Simulation summary

Formula, Space group, Case, observed, Method, Remark, Formation energy [eV per atom]
NbTa2C3, "Pmc2_1, no. 26", -, -, LDA, doubtful: it includes the strain energy of another functional's geometry, -0.17
TiNbSrBaO6, "Pmmm, no. 47", -, -, LAK, doubtful: it includes the strain energy of another functional's geometry, -3.26
GeTi2O6, "C2, no. 5", -, -, PBEsol, -, -2.59
K2CuCl4, P4/mmm, -, "K2CuCl4 (phase not stated): formation enthalpy -1104 kJ/mol, or -1.635 eV/atom (single crystal, 298.15 K)", PBEsol, not the ground state, -1.38
MoCoNi, P3m1, -, -, LDA, doubtful: it includes the strain energy of another functional's geometry, 0.19
ordered HgTe0.5Se0.5, "Fmmm, no. 69", -, -, PBE, -, 0.08
AlGa3In3As7, "R3m, no. 160", -, -, PET-MAD-S 1.6+D3(BJ) (machine-learned potential), -, -0.40
MnP-type MnAs, -, -, MnAs (P63/mmc): formation enthalpy -14 kcal/mol (298 K), PET-OMat-S (machine-learned potential), not the ground state, -0.29
beta-Mg3As2, -, -, "Mg3As2 (cubic, Ia-3): formation enthalpy -421 kJ/mol", LAK, doubtful: it includes the strain energy of another functional's geometry, -0.62
ordered Sn0.25Si0.75O2, "Fmm2, no. 42", -, -, revPBE, doubtful: it includes the strain energy of another functional's geometry, -2.17
ordered Ga0.375Al0.625N, "P3m1, no. 156", "P3m1 ordered phase, 25% dissimilar pairs", -, SevenNet-0 (machine-learned potential), -, -1.10
LiInSi2O6, Pmm2, -, -, PBEsol, -, -2.29
Pb7S2Se5, "Immm, no. 71", -, -, AM05, doubtful: it includes the strain energy of another functional's geometry, -0.51
Nb2SrLi2O7, "I4/mmm, no. 139", -, -, LDA, -, -3.12
NbWMo2S8, P-6m2, -, -, LDA, doubtful: it includes the strain energy of another functional's geometry, -1.07
Ga8CuLu2, "P4/mmm, no. 123", -, -, BLYP, -, -0.26
Cu3Au-type Pt3V, -, -, "Pt3V (I4/mmm): formation enthalpy -110 kJ/mol, or -0.284 eV/atom (direct synthesis calorimetry at 1473 K)", PBEsol, -, -0.45
ordered MgSe0.75Te0.25, "P3m1, no. 156", -, -, SevenNet-0+D3(BJ) (machine-learned potential), -, -1.12
HfSiGe2, P3m1, -, -, LAK, doubtful: it includes the strain energy of another functional's geometry, 0.29
Cr2MgSe4, "Fd-3m, no. 227", -, -, PW91, doubtful: it includes the strain energy of another functional's geometry, -0.82
TiV, Pmmn, -, -, PBEsol, -, 0.15
Pb3Ge13, P3m1, -, -, r2SCAN+SOC, doubtful: it includes the strain energy of another functional's geometry, 0.17
VMoS3Te, "P3m1, no. 156", -, -, LDA, doubtful: it includes the strain energy of another functional's geometry, -0.84
PdSe, "P4_2/m, no. 84", -, -, r2SCAN, doubtful: it includes the strain energy of another functional's geometry, -0.39
TaZrBa2O6, "P4/mmm, no. 123", -, -, PBEsol, -, -3.18
Ag2FCl, "R-3m, no. 166", -, -, LDA, doubtful: it includes the strain energy of another functional's geometry, -0.68
BiSbS2I2, Pmn21, -, -, r2SCAN+rVV10, doubtful: it includes the strain energy of another functional's geometry, -0.60
Co2ThH2, "P6/mmm, no. 191", -, -, MS2, -, -0.25
ordered NbMoGe0.5Si3.5, "P4mm, no. 99", -, -, PBE, -, -0.44
Co4ErB, "P6/mmm, no. 191", -, -, PBE, -, -0.32
ordered InAs0.5Sb0.5, "P3m1, no. 156", -, -, r2SCAN, -, -0.28
FeBNP, P-6m2, -, -, LDA, not the ground state, 0.14